Computed values

When HoBi (Fm-3m) is calculated with PET-OMat-S (machine-learned potential), the formation energy is -0.81 eV per atom. Measurements on it find a formation enthalpy of -220.6 kJ/mol (powder, 298 K, Knudsen effusion mass spectrometry).
We ran DFT (PBE) on Al₂Ru (Fm3̄m, cubic) (remark: doubtful: it includes the strain energy of another functional's geometry) and found that its formation energy is -0.30 eV per atom.
When CsRbO₂ (Imm2, orthorhombic) is calculated with DFT (PBEsol), the formation energy is -1.08 eV per atom.
When TiSn₂Se₆ (P3̄m1, trigonal) is calculated with DFT-LDA (remark: doubtful: it includes the strain energy of another functional's geometry), the formation energy is -0.56 eV per atom.